DFT results

Crystal; Symmetry; Case; Method; Remark; Result; experimental value
Ga4Al2PSb5; No. 156; +1.5% [1-100] uniaxial strain; r2SCAN; doubtful: the gap is so narrow that the bands may be crossed or inverted; computed smallest direct gap 0.067 eV; -
nitronium nitrate (N2O5); -; at a pressure of 2 GPa; r²SCAN+D3(BJ); -; computed smallest direct gap 1.768 eV; -
chalcopyrite MgSiN2; -; biaxially strained by +1.2% in the (001) plane; HSE06@PBE; -; computed smallest direct gap 4.963 eV; MgSiN2 (Pna21): smallest direct gap = 6.35 eV (film, optical transmittance)
AgCd2GaSe4; No. 8; -; HSE06; -; computed smallest direct gap 0.667 eV; AgCd2GaSe4 (Pmn21): band gap = 1.7 eV (293 K, optical absorption edge)
Kr; No. 194; +1% [1-100] uniaxial strain; ωB97X; -; computed smallest direct gap 12.91 eV; unstrained Kr (solid, Fm-3m): band gap = 11.7 eV (20 K, optical absorption)
CaBiPO6; No. 149; -; revTPSS; -; computed smallest direct gap 1.927 eV; -
Hf2ZrSiO8; No. 35; -; PBEsol; -; computed smallest direct gap 2.590 eV; -
Hf4SnS4Se6; No. 156; -; LC-ωPBE; -; computed smallest direct gap 6.278 eV; -
Cd2HgS2Te; I-4m2; -; HSE06; -; computed smallest direct gap 1.054 eV; -
scheelite-type YVO4; -; biaxially strained by +2.4% in the (100) plane; HSE06; -; "computed smallest direct gap 4.438 eV; energy relative to the unstrained structure 8.752 meV/atom; ⟨σ∥⟩ (tension positive) 4.946 GPa"; unstrained YVO4 (I41/amd): band gap = 3.8 eV
cubic Hf3N4; I-43d; -2.4% uniaxial strain along [111]; HISS; -; "computed smallest direct gap 2.436 eV; hole effective mass (harmonic mean over directions) 0.524 m₀; energy relative to the unstrained structure 6.443 meV/atom; applied uniaxial stress (σ > 0 for tension) -8.171 GPa"; unstrained Hf3N4 (I-43d): band gap = 2.05 eV (soft X-ray absorption and emission spectroscopy)
YBiO2Se; No. 63; biaxially strained by +2.4% in the (100) plane; HSE06; -; "computed smallest direct gap 2.580 eV; hole effective mass (harmonic mean over directions) 0.570 m₀; energy relative to the unstrained structure 10.28 meV/atom; ⟨σ∥⟩ (tension positive) 3.705 GPa"; -
Mg2Pb3S3Se2; No. 44; at a pressure of 2 GPa; r2SCAN; -; computed smallest direct gap 0.989 eV; -
Mg2AlBiO6; No. 146; +1.6% (0001) biaxial strain, out-of-plane dimension fixed; HSEsol; -; computed smallest direct gap 3.082 eV; -
Ag3AlGa2S6; No. 159; +2.4% [11-20] uniaxial strain; HSE06; -; computed smallest direct gap 2.255 eV; -
Ti2FePdAs2; No. 122; at a pressure of 2.5 GPa; PBEsol; -; computed smallest direct gap 0.799 eV; -
Sn3PbO8; No. 71; lattice parameters set to Mo3PbO8 values; PBEsol; -; computed smallest direct gap 0.437 eV; -
SeOI2; No. 59; -; GW (G₀W₀@HSE06); -; computed smallest direct gap 2.360 eV; -
Al3P2As; No. 156; at a pressure of 1 GPa; GW (G₀W₀@LDA); -; computed smallest direct gap 2.945 eV; -
ordered ZnS0.5Se0.5; No. 8; -; PBE0@PBE; -; computed smallest direct gap 3.533 eV; -
Ga2Al5P7; No. 160; -1% [11-20] uniaxial strain; HSE06; -; "computed smallest direct gap 3.029 eV; energy relative to the unstrained structure 1.001 meV/atom; applied uniaxial stress (σ > 0 for tension) -1.297 GPa"; -
Ag4Hg2Si2SeSTe6; P1; -; PBE0; doubtful; computed smallest direct gap 1.229 eV; -
Pb3Hg5Se8; No. 156; -; HSE06; -; computed smallest direct gap 0.504 eV; -
MgIn2HfO6; No. 148; -; HSE06; -; "computed smallest direct gap 4.325 eV; hole effective mass (harmonic mean over directions) 1.581 m₀"; -